DFT results

compound	symmetry	case	theory	result	experiment
Y2Co2RhGe	C2/m	-	DFT (PBEsol)	cell parameter a 8.264 angstrom; cell length b 5.229 angstrom; cell length c 5.115 angstrom; mass density 8.223 g/cc; average nearest-neighbor distance 2.595 angstrom; conventional unit cell angle β 120.6 °	-
K2PtSe2	Immm, no. 71	-	DFT (r2SCAN)	cell parameter a 3.764 angstrom; cell length b 7.405 angstrom; cell length c 9.713 angstrom; mass density 5.291 g/cc; average nearest-neighbor distance 2.833 angstrom; average distance between Se and its 2 nearest neighbours 2.492 angstrom	-
CoPdAgIn	Pmmm, no. 47	-	DFT (r2SCAN)	cell parameter a 3.892 angstrom; cell length b 3.983 angstrom; cell length c 4.151 angstrom; mass density 10.02 g/cc; average nearest-neighbor distance 2.784 angstrom; shortest Ag nearest-neighbour distance 2.784 angstrom	-
ZrTiAs	I4/mmm, no. 139	at p = 5 GPa	DFT (r2SCAN)	cell parameter a 3.736 angstrom; cell length c 14.73 angstrom; mass density 6.915 g/cc; average nearest-neighbor distance 2.684 angstrom; shortest As nearest-neighbour distance 2.667 angstrom; longest As–X distance (X = first-shell neighbor) 2.819 angstrom	ZrTiAs (La2Sb type, I4/mmm) at ambient pressure: a = 3.793, c = 14.802 Å
VMoGe4	C2/m, no. 12	-	DFT (r2SCAN)	cell parameter a 8.828 angstrom; cell length b 3.292 angstrom; cell length c 6.570 angstrom; mass density 8.197 g/cc; average nearest-neighbor distance 2.654 angstrom; conventional unit cell angle β 111.8 °	-
YbNi4Cd	F-43m, no. 216	(111) in-plane biaxial strain of -3%	DFT (r2SCAN)	cell parameter a 6.849 angstrom; mass density 10.78 g/cc; average nearest-neighbor distance 2.523 angstrom; shortest Yb nearest-neighbour distance 2.795 angstrom; strain component in the direction normal to (111) 2.409 %	unstrained YbNi4Cd (F-43m): a = 6.975 Å (single crystal, 295 K, powder XRD with Si standard)
In4NAs3	P3m1, no. 156	at p = 3 GPa	DFT (r2SCAN)	cell parameter a 4.064 angstrom; cell length c 13.43 angstrom; mass density 6.035 g/cc; average nearest-neighbor distance 2.431 angstrom; shortest In nearest-neighbour distance 2.150 angstrom; longest In–X distance (X = first-shell neighbor) 2.611 angstrom	-
Ag2Zn2TeO6	C2/m, no. 12	at p = 8 GPa	DFT (PBEsol)	cell parameter a 5.205 angstrom; cell length b 8.992 angstrom; cell length c 5.805 angstrom; mass density 7.030 g/cc; average nearest-neighbor distance 2.002 angstrom; shortest Ag nearest-neighbour distance 2.155 angstrom	-
Li2InAlSeS3	P1, no. 1	(001) in-plane biaxial strain of -1.6%	hybrid DFT (HSE06)	cell parameter a 5.590 angstrom; cell length b 5.646 angstrom; cell length c 6.771 angstrom; mass density 3.154 g/cc; average nearest-neighbor distance 2.342 angstrom; shortest Li nearest-neighbour distance 2.410 angstrom	-
In3AlP3Sb	Cm, no. 8	-	DFT (r2SCAN)	cell parameter a 13.93 angstrom; cell length b 4.205 angstrom; cell length c 7.309 angstrom; mass density 4.615 g/cc; average nearest-neighbor distance 2.512 angstrom; conventional unit cell angle β 99.91 °	-
HfMn3CuZn	R3m, no. 160	-	DFT (r2SCAN)	cell parameter a 4.649 angstrom; cell length c 12.44 angstrom; mass density 10.11 g/cc; average nearest-neighbor distance 2.470 angstrom	-
Sc4GeO8	C2/m, no. 12	-	DFT (r2SCAN)	cell parameter a 12.19 angstrom; cell length b 3.094 angstrom; cell length c 9.899 angstrom; mass density 4.073 g/cc; average nearest-neighbor distance 1.967 angstrom; conventional unit cell angle β 123.8 °	-